Crystal & Space group & Method & Volume at 300 K with vibrations by r2SCAN+U [Å³ per atom] & experiment \\
\hline
Na4NiO4 & P-1, No. 2 & r2SCAN+U, at 300 K with vibrations & 13.25 & - \\
BaCu3O4 & Pm-3n, No. 223 & r2SCAN+U, at 300 K with vibrations & 12.82 & BaCu3O4 (Cmmm): volume = 14.97 Å³/atom (diffraction) \\
HfVO4 & C2/m, No. 12 & r2SCAN+U, at 300 K with vibrations & 13.05 & - \\
CaV2(AsO4)2F2 & C2, No. 5 & r2SCAN+U, at 300 K with vibrations & 13.17 & - \\